Computed values

We ran r2SCAN on cubic indium niobate in #216 (with the lattice vectors of YNbO₄) and found that its ε(0) is 4.5.

When hexagonal LiY₂C₃O₉F in #187 is calculated with r2SCAN, the average high-frequency dielectric constant is 3.008, the long-wavelength index of refraction (isotropic average) is 1.734 and the ne − no is -0.185.

When cubic Nb₃Ir in #223 is calculated with PET-OMAD-S (machine-learned potential), the polycrystalline P-wave velocity is 5.227 km s⁻¹, the vt (polycrystal) is 2.701 km s⁻¹ and the Debye temperature derived from elastic moduli is 352.0 K. When it is measured, the Debye temperature is 409 K (polycrystal, calorimetric, low-temperature specific heat).

We ran MS2 on orthorhombic La₃Cd₂Sn₂ in #71 (remark: doubtful: it includes the strain energy of another functional's geometry) and found that its formation energy is -0.64 eV atom⁻¹.

We ran rVV10 on orthorhombic InGaTe₃ in #36 (remark: doubtful: the gap is so narrow that the bands may be crossed or inverted) and found that its calculated lowest direct bandgap is 0.255 eV.

When tetragonal HfMo₃N₄ in #139 is calculated with LDA, the DOS within ~0.2 eV of EF is 0.659 states/eV per atom.

When Zr3In in P63/mmc is calculated with MS1, the formation energy is -0.29 eV atom⁻¹.

We ran optB88-vdW on tetragonal LaIr₅Al₂ in #139 (remark: doubtful: it includes the strain energy of another functional's geometry) and found that its formation energy is -0.58 eV atom⁻¹.

When Mg2Cd in C2/c is calculated with LDA, the calculated VBM–CBM gap is 0.00 eV.

We ran PBEsol on tetragonal NaBeAs in #129 (remark: doubtful) and found that its effective mass of electrons is 0.34 m_0.

When triclinic PtS₂Cl₆ in #2 is calculated with HSE06+D3(BJ) (remark: without LO-TO splitting), the highest optical phonon frequency at Γ is 526 cm^-1.

When tetragonal Ca₂AuAg in #123 is calculated with r²SCAN+SOC, the cell volume per atom is 23.9 Å3/atom.

We ran HSE06 on monoclinic WAlO₄ in #12 ((001) plane strained biaxially by +1%) and found that its calculated lowest direct bandgap is 2.381 eV, its strain energy Es is 2.739 meV atom⁻¹ and its mean biaxial stress (tension positive) is 4.401 GPa.

We ran HSE06+BSE on HP-clinoenstatite magnesium metasilicate ((001) plane strained biaxially by -0.75%) and found that its refractive index at 589 nm including excitonic effects is 1.721. In the lab, unstrained MgSiO3 (enstatite) shows a refractive index of 1.66 (at 589 nm, single listed value).

We ran mBJ on monoclinic silver tantalate in #12 ((010) plane strained biaxially by -0.8%) and found that its calculated VBM–CBM gap is 2.84 eV.

When rhombohedral ordered AlP₀.₂₅As₀.₇₅ in #160 is calculated with evGW0@r²SCAN, the calculated VBM–CBM gap is 2.05 eV.

We ran MGGAC on Rb2LiAlF6 in P-3m1 (remark: doubtful) and found that its hole eff. mass (directional harmonic avg.) is 7.599 m_0.

When TaRh2Al in Fm-3m is calculated with BLYP, the cell volume per atom is 15.8 Å3/atom.

We ran B1WC on monoclinic InSn₃C₃N in #6 and found that its calculated lowest direct bandgap is 1.417 eV.

We ran r2SCAN on Cu5In in C2/m (+3% biaxial strain in the (001) plane) and found that its DOS within ~0.2 eV of EF is 0.306 states/eV per atom, its strain energy Es is 14.75 meV atom⁻¹ and its mean biaxial stress (tension positive) is 5.366 GPa.

When Sn2Ge2SSe3 in Pm (+3% biaxial strain in the (001) plane) is calculated with r²SCAN+rVV10, the frequency of the lowest Γ-point optical mode (negative values denote imaginary frequencies) is 38.66 cm^-1.

When orthorhombic Mn₂GeSe₄ in #65 is calculated with PBEsol (remark: not the ground state), the total magnetic moment per atom is 0.00 μB per atom.

We ran r²SCAN+D3(BJ)-ATM on calcium titanate-type magnesium aluminate (under uniaxial strain of +1% in the [001] direction) and found that its ε(0) is 13.7. Experiment gives unstrained MgAl2O4 (Fd-3m) a static permittivity of 8.2.

When orthorhombic LaYMn₂Os₂P₄ in #21 is calculated with HSE03, the frequency of the lowest Γ-point optical mode (negative values denote imaginary frequencies) is 91.36 cm^-1.